Calculated properties

Cu2CeLaSi2 (P-6m2, #187), 2/2 superlattice
functional: AM05+SOC
electronic density of states near the Fermi level (within about 0.4 eV): 1.706 states/eV per atom
maximum local spin moment: 0.405 μB
maximum on-site orbital magnetic moment (absolute value): 0.280 μB

SnPt2GeO2 (Pc, #7), 2/2 superlattice
functional: MACE-MPA-0 (machine-learned potential)
mean atomic volume: 15.7 Å3/atom

In2AsP (P4/mmm), 1 + 1 superlattice
functional: RPA@r2SCAN
enthalpy of formation: -0.06 eV atom⁻¹

Pb4SrBa (P2/m, #10), 1/1 superlattice
functional: DFT-PBEsol
enthalpy of formation: -0.46 eV atom⁻¹

TiNaS2 (P-3m1, #164)
functional: hybrid DFT (HSE06)
mean atomic volume: 17.9 Å3/atom
experiment: TiNaS2 (R-3m): volume 17.87 Å³/atom (diffraction)

CdO (Fm-3m, #225)
functional: rev-vdW-DF2
optical reflectivity at a wavelength of 589 nm: 22.35 %
n(589 nm): 2.651
extinction coefficient at 589 nm: 0.573
n(193 nm): 1.720
extinction coefficient at 193 nm: 1.484
experiment: refractive index 2.49 (NaCl type, average over various wavelengths)

SiS2, 2D form, bilayer, parallel stacking, S above subsurface S
functional: r2SCAN+D3(BJ)
interlayer binding energy Eb of the two sheets: 0.306 J m-2

Ni3Pd4Mn (I4/mmm, #139)
functional: DFT (r2SCAN)
electronic density of states near the Fermi level (within about 0.4 eV): 0.876 states/eV per atom
spin polarisation near the Fermi level: -64.45 %
maximum local spin moment: 3.948 μB